| crystal | space group | case | method | remark | energy of formation [eV per atom] | measured |
|---|---|---|---|---|---|---|
| MgAg4Al2 | R-3m, No. 166 | - | r2SCAN+rVV10 | doubtful: it includes the strain energy of another functional's geometry | -0.04 | - |
| Sr2VInAl2S8 | P-42m, No. 111 | - | LDA | doubtful: it includes the strain energy of another functional's geometry | -1.32 | - |
| Cs2InBr4Cl | I4mm | - | r2SCAN | - | -1.73 | - |
| VMo3B4 | Pm, No. 6 | - | LDA | doubtful: it includes the strain energy of another functional's geometry | -0.61 | - |
| CaLa2As2 | P4/mbm, No. 127 | - | r2SCAN+D3(BJ) | - | -1.47 | - |
| Y6GaAs2 | P-62m, No. 189 | - | HSE06 | doubtful: it includes the strain energy of another functional's geometry | -0.87 | - |
| Y6AuAg5 | P2/m, No. 10 | - | r2SCAN | - | -0.45 | - |
| Cd2OS | Cm, No. 8 | - | PBEsol | - | -0.79 | - |
| PtNi3Ge4 | Pm, No. 6 | - | r2SCAN | - | -0.33 | - |
| gamma-indium monoselenide | R3m, No. 160 | - | rev-vdW-DF2 | - | -0.48 | formation enthalpy = -118 kJ/mol (at 298 K) |
| high-temperature Ru2Ge3 | - | - | r2SCAN | - | -0.33 | - |
| AgNbSeS2 | Cmc21, No. 36 | - | LDA | doubtful: it includes the strain energy of another functional's geometry | -0.78 | - |
| ScMnSi | P4/nmm, No. 129 | - | SevenNet-l3i5 (machine-learned potential) | - | -0.63 | - |
| Pb4CdSTe4 | R-3m, No. 166 | - | LDA | doubtful: it includes the strain energy of another functional's geometry | -0.40 | - |
| Sr2ScBiO6 | R-3, No. 148 | - | SevenNet-0 (machine-learned potential) | - | -2.46 | - |
| Lu2SnCl2 | P-3m1 | sheet, 1 layer | r2SCAN+D3(BJ) | - | -1.58 | - |
| YZrB4 | P6/mmm, No. 191 | - | HSE06 | doubtful: it includes the strain energy of another functional's geometry | -0.88 | - |
| TiV2Ir | F-43m, No. 216 | - | HSE06 | doubtful: it includes the strain energy of another functional's geometry | -0.58 | - |
| La3RhAu | Cmcm, No. 63 | - | r2SCAN+SOC | doubtful: it includes the strain energy of another functional's geometry | -0.72 | - |
| triclinic bismuth niobate | - | - | r2SCAN | - | -2.35 | - |
| Sr3SeTe2 | Immm, No. 71 | - | AM05 | doubtful: it includes the strain energy of another functional's geometry | -1.95 | - |
| TaTi2Fe | Ama2 | - | HSE06 | - | 0.33 | - |
| BaPtZn3 | I4mm, No. 107 | - | SG4 | doubtful: it includes the strain energy of another functional's geometry | -0.35 | - |
| Re2SSe2Te | P-1, No. 2 | two-dimensional crystal, 1 layer | rev-vdW-DF2 | doubtful: it includes the strain energy of another functional's geometry | -0.26 | - |